With r²SCAN+rVV10, we obtain for hexagonal TiTe₂ (titanium telluride) (space group P6₃/mmc) a computed bandgap energy of 0.00 eV. When TiTe2 (P-3m1) is measured, the band gap is 0 eV (metallic, no gap).
Calculations on rutile-type IrO₂ (+2.25% shear strain between [100] and [001]) with PET-OMAD-S (machine-learned potential) yield a strain energy of 1.920 meV atom⁻¹ and a tangential stress of 2.581 GPa.
With PET-OMat-S (machine-learned potential), we obtain for Y3Co2Zn4 (space group P-6) a ΔH_f of -0.31 eV per atom.
Calculations on hexagonal Ga₂AsTe (space group P6₃/mmc) with MACE-MPA-0 (machine-learned potential) yield an elastic tensor component C44 of 16.65 GPa, a Poisson's ratio ν_H in the Hill approximation of 0.349, a longitudinal sound velocity v_l (polycrystalline) of 3.645 km/s, a transverse elastic wave velocity in the polycrystal of 1.757 km/s and a Debye temperature from elastic wave velocities of 208.6 K.
With r²SCAN+D3(BJ)-ATM, we obtain for orthorhombic Ce₂O₂Cl₅ (space group Cmmm) a density of states within about 0.2 eV of the Fermi energy of 0.749 states/eV per atom.
Calculations on tetragonal TiNi₆Ge (titanium nickel germanide) (space group P4/mmm) with PET-OMat-S (machine-learned potential) yield a Hill shear modulus of 89.46 GPa, a Young's modulus (Voigt–Reuss–Hill average) of 232.1 GPa, an elastic tensor component C11 of 274.7 GPa, an elastic tensor component C12 of 150.3 GPa, an elastic tensor component C13 of 149.9 GPa and an elastic tensor component C33 of 269.0 GPa.
With r2SCAN, we obtain for hexagonal intermetallic Y₃CuAg₂Al₃ (space group P6̄2m) a ΔH_f of -0.49 eV per atom.
With r2SCAN, we obtain for rhombohedral Bi₆O₈S (space group R3̄) an average volume per atom of 18.4 Å3/atom.
Calculations on monoclinic Y₆AsP₄Bi (space group C2/m) (+1.6% uniaxial strain along [001], other dimensions held) with HSE06 yield a computed bandgap energy of 0.00 eV.
With HSE06, we obtain for rhombohedral SnGeSc₄S₈ (space group R3m) a computed direct band gap of 1.777 eV and an orientationally averaged effective hole mass (harmonic average) of 0.802 m_e.
With r2SCAN, we obtain for rhombohedral RaMoF₆ (radium molybdenum fluoride) (space group R3̄m) (+2% biaxial strain in the (11-20) plane, other dimensions held) a largest single-site spin moment (m_max) of 1.708 μ_B and a half-trace of the in-plane stress tensor (compression negative) of 2.023 GPa.
Calculations on tetragonal intermetallic Ru₂Co₂Ag (space group I4mm) (on the lattice of Ru2Co2Cu) with PBEsol yield a mean nearest-neighbour (NN) spacing of 2.447 angstrom and a mean bond length between the Ag site and its 12 nearest neighbours of 2.639 angstrom.
With MACE-MPA-0 (machine-learned potential), we obtain for trigonal intermetallic Ni₂Mn (space group P3̄m1) (remark: not the ground state) an average volume per atom of 11.6 Å3/atom.
Calculations on MnGe4S5 (space group I4) (spins ferromagnetic) with CAM-B3LYP yield a computed bandgap energy of 2.58 eV.
With LAK, we obtain for trigonal W₂TiMoTe₈ (tungsten titanium molybdenum telluride) (space group P3m1) (+1.6% uniaxial strain along [1-100]) a density of states within about 0.4 eV of the Fermi energy of 0.212 states/eV per atom.
With HSE06, we obtain for tetragonal intermetallic V₇Pd₉ (space group I4/mmm) an average volume per atom of 13.9 Å3/atom.
Calculations on tetragonal perovskite BaTiO₃ (-2.4% uniaxial strain along [110]) with HSE06 yield a computed bandgap energy of 3.18 eV. When unstrained BaTiO3 (tetragonal, P4mm) is measured, the band gap is 3.2 eV.
Calculations on orthorhombic SnHg₃S₄ (tin mercury sulfide) (space group Pmm2) with r2SCAN yield a CBM effective mass of 0.38 m_e.
Calculations on hexagonal BaZrAs₂ (barium zirconium arsenide) (space group P6₃/mmc) (+1% biaxial strain in the (10-10) plane) with LDA yield a density of states within about 0.2 eV of the Fermi energy of 0.214 states/eV per atom.
Calculations on trigonal TiSn₂S₆ (titanium tin sulfide) (space group P3̄1m) with HLE17 yield an orientationally averaged effective hole mass (harmonic average) of 0.803 m_e.
Calculations on tetragonal CI₄ (space group I4̄2m) (+1.6% uniaxial strain along [110], other dimensions held) with HSE06+D3 yield a computed direct band gap of 2.179 eV.
With r2SCAN, we obtain for tetragonal TiCu₅As (titanium copper arsenide) (space group P4/mmm) a ΔH_f of 0.11 eV per atom.
Calculations on orthorhombic intermetallic WMo₂Pt (space group Amm2) with PET-MAD-S 1.6 (machine-learned potential) yield a B_0 of 247 GPa.
With HSE06, we obtain for trigonal In₃TiSn₂N₂ (indium titanium tin nitride) (space group P3m1) a density of states within about 0.2 eV of the Fermi energy of 0.357 states/eV per atom.